Simulation summary

| Crystal | Symmetry | Theory | Result | observed |
|---|---|---|---|---|
| famatinite (Cu3SbS4) | - | DFT-PBE | formation energy per atom -0.2 eV atom⁻¹ | formation enthalpy = -248 kJ/mol (powder, 298 K, EMF) |
| half-Heusler TiIrSb | F-43m | DFT-r2SCAN | ρ 10.40 g/cm^3; signed distance to the hull of all other phases (positive above) -230 meV atom⁻¹; E_coh 5.72 eV atom⁻¹ | - |